Computed values

Task: estimate the r2SCAN+rVV10 result for tetragonal Ag₂CdSiTe₄ in No. 121.
Answer: incompressibility 48 GPa

Task: estimate the r2SCAN+rVV10 result for orthorhombic Ca₂HfO₄ in No. 61.
Answer: incompressibility 140 GPa

Q: What does r2SCAN+rVV10 give for Ru11ReO48 in P1?
A: The incompressibility is 17 GPa.

Q: What does r2SCAN+rVV10 give for SrAuGa in P213?
A: The incompressibility is 59 GPa.

Task: estimate the DFT (r2SCAN) result for tetragonal ScZrSn in No. 129.
Answer: incompressibility 93 GPa

Task: estimate the DFT (r2SCAN) result for orthorhombic Y₆CoTe₂ in No. 38.
Answer: incompressibility 57 GPa

Q: What does r2SCAN+rVV10 give for orthorhombic Mg₂CdS₃ in No. 43?
A: The incompressibility is 61 GPa.

Q: What does DFT (r2SCAN) give for hexagonal Hf₃Ta₂Ge₃ in No. 193?
A: The incompressibility is 163 GPa.

Q: What does r2SCAN+rVV10 give for alpha-zirconium nitride iodide in No. 59?
A: The incompressibility is 42 GPa.

Task: estimate the DFT-PBEsol result for orthorhombic Ta₄SiC₂ in No. 63.
Answer: incompressibility 267 GPa

Q: What does r2SCAN+U+rVV10 give for beta-zinc molybdate?
A: The incompressibility is 159 GPa.

Task: estimate the r2SCAN+rVV10 result for orthorhombic TaPdPt₂ in No. 59.
Answer: incompressibility 278 GPa

Task: estimate the r2SCAN+rVV10 result for monoclinic Sc₆Se₅ in No. 12.
Answer: incompressibility 81 GPa

Task: estimate the r2SCAN+rVV10 result for tetragonal Mn₃Co₄Al in No. 139.
Answer: incompressibility 209 GPa

Q: What does DFT (r2SCAN) give for Cr3Si-type Ta₃Pt?
A: The incompressibility is 240 GPa.

Task: estimate the DFT (r2SCAN) result for TiSn2O6 in P-421m.
Answer: incompressibility 212 GPa

When YPO4 (I41/amd) is measured, the bulk modulus is 149 GPa (zircon, 300 K, synchrotron powder XRD).
Task: estimate the DFT (r2SCAN) result for xenotime yttrium phosphate in No. 141.
Answer: incompressibility 150 GPa

Q: What does DFT (r2SCAN) give for tetragonal Ni₃RhAl₄ in No. 123?
A: The incompressibility is 186 GPa.

Task: estimate the DFT (r2SCAN) result for monoclinic InRuO₄ in No. 13.
Answer: incompressibility 188 GPa

Task: estimate the DFT (r2SCAN) result for Mg2IrGe2 in C2/m.
Answer: incompressibility 92 GPa

Task: estimate the DFT (r2SCAN) result for AgPtSbS2 in Cmc21.
Answer: incompressibility 91 GPa

Q: What does DFT-PBEsol give for Fe3C-type Pt₃Si?
A: The incompressibility is 216 GPa.

Q: What does r2SCAN+rVV10 give for rhombohedral Y₈Ge₃Te₄Se in No. 166?
A: The incompressibility is 69 GPa.

Q: What does DFT (r2SCAN) give for cubic Dy₆Mn₂₃ in No. 225?
A: The incompressibility is 68 GPa.

Q: What does DFT (r2SCAN) give for cubic La₃HgN in No. 221?
A: The incompressibility is 70 GPa.

Q: What does DFT (r2SCAN) give for NaAg4F5 in I4/m?
A: The incompressibility is 66 GPa.

Q: What does r2SCAN+rVV10 give for orthorhombic Ca₃C₃Cl₂ in No. 63?
A: The incompressibility is 65 GPa.

Task: estimate the DFT (r2SCAN) result for Ca2V2O7 in C2/m.
Answer: incompressibility 79 GPa

Task: estimate the DFT (r2SCAN) result for monoclinic Ca₅MnO₆ in No. 12.
Answer: incompressibility 122 GPa

Task: estimate the r2SCAN+rVV10 result for tetragonal ScHfBi in No. 139 (no spin).
Answer: incompressibility 89 GPa

Q: What does r2SCAN+rVV10 give for monoclinic Tl₂BiSbTe₄ in No. 10?
A: The incompressibility is 35 GPa.

Q: What does r2SCAN+rVV10 give for Sn3F8 in P21/c?
A: The incompressibility is 32 GPa.